La<sub>6</sub>SiPb<sub>2</sub> (Amm2, No. 38); SevenNet-l3i5 (machine-learned potential) (remark: doubtful); V/N: 33.0 Å^3/atom
La3Fe2N6 (I4/mmm); PET-OMat-S (machine-learned potential); incompressibility: 142 GPa
CuSiO<sub>3</sub> (copper metasilicate) (R3c, No. 161); mBEEF; V/N: 8.4 Å^3/atom; vs experiment: CuSiO3 (R-3): volume = 15.50 Å³/atom (diffraction)
OsO<sub>2</sub>F<sub>4</sub> (P6<sub>1</sub>, No. 169), +1% (0001) biaxial strain; DD-RSH-CAM; computed VBM–CBM gap: 6.13 eV
CoTiCl<sub>6</sub> (R-3, No. 148); optB86b-vdW+SOC; largest on-site spin moment: 2.454 Bohr magnetons; maximum absolute local orbital moment: 0.165 Bohr magnetons
ScAg<sub>2</sub>AsS<sub>4</sub> (P2/m, No. 10); GGA-PBEsol (remark: without LO-TO splitting); highest-frequency Γ mode without LO–TO splitting: 296 1/cm
Cd<sub>3</sub>HgS<sub>3</sub>Se (P4/mmm, No. 123); HSE06 (remark: doubtful: it includes the strain energy of another functional's geometry); ΔE<sub>f</sub>: -0.44 eV/atom
Hf<sub>2</sub>RuPdBi<sub>2</sub> (I-42d, No. 122); PET-MAD-S 1.6 (machine-learned potential); lowest zone-center optical phonon frequency (negative if imaginary): 70.82 1/cm